Simulation summary

* Mn$_3$WO$_6$ (R3): TASK maximum atom-resolved spin moment 4.557 μ_B [measured: ordered moment = 4.2 μB (Ni3TeO6-type, for Mn, 5 K, neutron powder diffraction)]
* Hf2CoCu3Al2 (P3m1): HSE12s density of states within about 0.4 eV of the Fermi energy 0.407 states/eV per atom